Calculated properties

AlRhO$_{3}$ (P6$_{3}$/mmc, No. 194) by r²SCAN => ε$_{∞}$ (r2SCAN) 5.58
BiAuTe (Pca21) by r²SCAN => ΔH$_{f}$ -0.10 eV atom⁻¹
SrZn$_{2}$Ge$_{2}$ (I4/mmm, No. 139) by r²SCAN+rVV10 => volume per atom 20.0 Å³ per atom
Os$_{4}$PtBe$_{3}$ (P4/mmm, No. 123) by r²SCAN => volume per atom 11.8 Å³ per atom
Ta$_{2}$B$_{2}$O$_{7}$(C$_{2}$O$_{4}$) (Amm2, No. 38) by r²SCAN+rVV10 => volume per atom 17.6 Å³ per atom
Rb$_{4}$ZnSb$_{2}$ (R$\bar{3}$m, No. 166), element: Zn by r²SCAN+rVV10 => principal EFG component V$_{zz}$ at Zn -14.17 10²¹ V/m², η$_{Q}$(Zn) 0.00, ⁶⁷Zn QCC 41.79 MHz, highest zero-field nuclear quadrupole resonance (NQR) frequency of Zn-67 12.54 MHz
Nb$_{3}$Ga$_{2}$ (P4/mbm, No. 127) by r²SCAN => width of the energy window where the principal components of Re ε differ in sign 0.00 eV, L* 76, lowest of the three principal plasma energies 3.13 eV, −ε′/ε″ (633 nm) 0.00
Li$_{3}$WO$_{3}$N (P6$_{3}$mc, No. 186) by r²SCAN => bulk modulus (K) 61 GPa, G 33 GPa, modulus of elasticity in tension 83 GPa
rubidium niobate (RbNbO$_{3}$) (R3m, No. 160) by r²SCAN => high-frequency dielectric constant ε$_{∞}$ 4.68, frequency of the lowest-lying optical mode 164 cm^-1, highest zone-centre vibrational frequency including the LO shift 782 cm^-1, width of the range with a negative dielectric constant within the 770–1250 cm⁻¹ window 6 cm^-1
LaAuGeH (P$\bar{3}$m1, No. 164) by r²SCAN => room-temperature resistivity 78.0 μΩ·cm
Tc7Ge (P-6m2) by r²SCAN => calculated density 11.11 g/cc, cohesive energy 5.97 eV atom⁻¹, density of states at the Fermi level 0.744 per eV per atom
Li$_{2}$BaGeS$_{4}$ (I$\bar{4}$2m, No. 121) by vdW-DF-cx => magnetization M 0.00 μB per atom
Ag$_{4}$IBr$_{4}$Cl (Cm, No. 8) by r²SCAN+rVV10 => calculated density 5.83 g/cc, cohesive energy 2.51 eV atom⁻¹
LiGeI$_{3}$ (R$\bar{3}$, No. 148) by HSE => computed minimum vertical gap between the valence and conduction bands 3.33 eV
Li$_{2}$ThCl$_{6}$ (P$\bar{3}$1m, No. 162) by r²SCAN => computed band gap 4.93 eV
VPt$_{3}$ (Pm$\bar{3}$m, No. 221) by r²SCAN => ΔH$_{f}$ -0.52 eV atom⁻¹; vs experiment: VPt3 (I4/mmm): formation enthalpy -110 kJ/mol (direct synthesis calorimetry at 1473 K)
ThP2 (I4mm), temperature: 300 by Boltzmann equation in PET-MAD, on a structure that the potential relaxed and DFT didn't => directionally averaged lattice contribution to the thermal conductivity at 300 K (MLFF + BTE) 7.91 W/m-K, lattice thermal conductivity along the most conductive direction at 300 K from the Boltzmann transport equation with a machine-learned potential 9.15 W/m-K, lattice thermal conductivity along the least conductive direction at 300 K (BTE, machine-learned potential) 5.43 W/m-K, lattice thermal conductivity anisotropy ratio κ$_{max}$/κ$_{min}$ at 300 K (BTE, machine-learned potential) 1.69, κ$_{L}$,avg (300 K, isotopically pure, BTE, MLIP) 7.91 W/m-K, avg. phonon linewidth/frequency (300 K, BTE, ML potential) 1.3 %
Li5NBr2 (P4/mmm) by r²SCAN+rVV10 => volume per atom 19.8 Å³ per atom
LiPb$_{3}$InSe$_{5}$ (Cm, No. 8) by r²SCAN+rVV10 => volume per atom 26.2 Å³ per atom
Mg3PtAu2In3 (P-62m) by GGA-PBE => ΔH$_{f}$ -0.46 eV atom⁻¹
Cu3In2Al (P6/mmm) by GGA-PBEsol => calculated density 7.26 g/cc, density of states at the Fermi level 0.34 per eV per atom
Ba$_{2}$HgAs$_{2}$ (Pmma, No. 51) by r²SCAN+rVV10 => calculated density 6.35 g/cc, E$_{hull}$ (compound itself excluded from the hull) 55 meV per atom, cohesive energy 3.30 eV atom⁻¹, density of states at the Fermi level 0.05 per eV per atom
CaPb2I6 (P-31m) by r²SCAN+rVV10 => magnetization M 0.00 μB per atom
KLiBe$_{2}$F$_{6}$ (P1, No. 1) by r²SCAN+rVV10 => volume per atom 12.2 Å³ per atom